First-principles data

Within DFT (PBEsol), the (10-11) surface of Ti2PdCu2Zn2 (R-3m) (10.8 Å film) (remark: doubtful: the cells may be in different spin or electronic states, so their differences needn't come from the stated change) is found to have a total magnetic moment per atom of 0.07 μB/atom.
Within PET-OMat-S+D3(BJ) (machine-learned potential), tetragonal Zn5SeTe4 (I-4) is found to have a mean atomic volume of 27.0 Å³/atom.
Within PBEsol+DMFT, TiFe2Al (Fm-3m) is found to have a largest screened d-shell local moment in the paramagnetic phase of 0.411 Bohr magnetons and a max. instantaneous d moment of 1.718 Bohr magnetons.
Ge substituting for Ga in Ti3Ga (Pm-3n) (1 in 8) was studied in vdW-DF3-opt2, where its near-Fermi-level density of states (DOS, window half-width ≈ 0.4 eV) equals 1.350 states/eV per atom.
A neutral sulfur monovacancy (V_S) in rhombohedral AuAlS2 (R-3m) (64-atom supercell, referenced to the pure elements) was studied in HSE06 hybrid DFT (remark: doubtful: it includes the strain energy of another functional's geometry), where its ΔEf equals 2.25 eV.
A (110) slab of tetragonal Co2PtNi2Al5 (P4/mmm) (8.0 Å thick film) was studied in HSE06 hybrid DFT, where its work function equals 4.88 eV.
Within r2SCAN+D3(BJ), a substitutional arsenic impurity at the selenium site (As_Se) (site 6 of 6) in monoclinic Mg3Cd5Se8 (Pm) (1 out of 16) is found to have a net spin magnetic moment per cell of 1 Bohr magnetons and a maximum local spin moment of 0.310 Bohr magnetons.
monoclinic Sc3InAl2N6 (Pm) was studied in GW (G₀W₀@r2SCAN), where its calculated largest gap near EF equals 2.492 eV and its calculated E_gap (HOMO-LUMO) equals 2.492 eV.
Within r2SCAN+D3(BJ), triclinic FeCl3 (P1) is found to have a maximum local spin moment of 3.795 Bohr magnetons. As measured, FeCl3 (R-3) has an ordered moment of 4.3 μB (for Fe, 4.2 K, neutron diffraction).
Within DFT (PBEsol), tetragonal Ti4IrCo (P4/mmm) is found to have a ΔHf of -0.51 eV/atom.
A neutral selenium monovacancy (V_Se) (site 1 of 5) in a sheet of Hf2TaSSe5 (27-atom supercell) was studied in r2SCAN meta-GGA, where its work function equals 4.94 eV.
Nb2CSe2 (P-3m1) was studied in TASK, where its near-Fermi-level density of states (DOS, window half-width ≈ 0.4 eV) equals 0.239 states/eV per atom.
Ag3Al5 (P2/m) was studied in SCAN+rVV10, where its near-Fermi-level density of states (DOS, window half-width ≈ 0.4 eV) equals 0.296 states/eV per atom.
Within DFT (PBEsol), a (11-20) slab of trigonal In3GaPAs3 (P3m1) (4.2 Å thick film) is found to have a surface energy γ of 0.46 J/m^2.
Zn substituting for Ge in GeSb2Te4 (R3m) (1 in 4) was studied in r2SCAN+rVV10, where its substitution energy equals -0.59 eV.
The (100) surface of Au4Ag7Sb (C2/m) (13.0 Å film) was studied in HSE06 hybrid DFT, where its work function equals 4.32 eV.
Within N12, a neutral calcium monovacancy (V_Ca) (16-fold site) in monoclinic Ca3Pt6B2Si (C2/m) (36-atom supercell, referenced to the pure elements) (remark: doubtful: it includes the strain energy of another functional's geometry) is found to have a ΔEf of 2.30 eV.
The (100) surface of BaInP (Pnma) (11.4 Å film) was studied in r2SCAN meta-GGA, where its work function equals 3.45 eV.
A neutral O interstitial in CaMgIn (I4/mmm) (30-atom cell) was studied in r2SCAN meta-GGA, where its largest displacement of a host atom equals 0.217 Å.
A (101) slab of tetragonal Cr2CoB2 (P4/mbm) (9.1 Å thick film) was studied in BEEF-vdW (remark: doubtful), where its work function equals 4.41 eV.
Within DFT (PBEsol), a (11-20) slab of rhombohedral La2CoAlO6 (R-3) (8.0 Å thick film) is found to have a surface energy γ of 1.46 J/m^2.
tetragonal CdIn2Se4 (I-42m) was studied in r2SCAN meta-GGA, where its a-axis length equals 5.832 Å and its cell length c equals 24.07 Å.
Au6InSb (P-6m2) was studied in DFT (PBEsol), where its bulk modulus K equals 131 GPa.
orthorhombic LaCuHf2N4 (Cmcm) was studied in HSE06 hybrid DFT, where its a-axis length equals 3.302 Å, its b equals 10.93 Å, its cell length c equals 11.21 Å, its mass density equals 10.10 g/cc, its average nearest-neighbor distance ⟨dNN⟩ equals 2.108 Å and its average nearest-neighbor distance around La (CN = 2) equals 2.399 Å.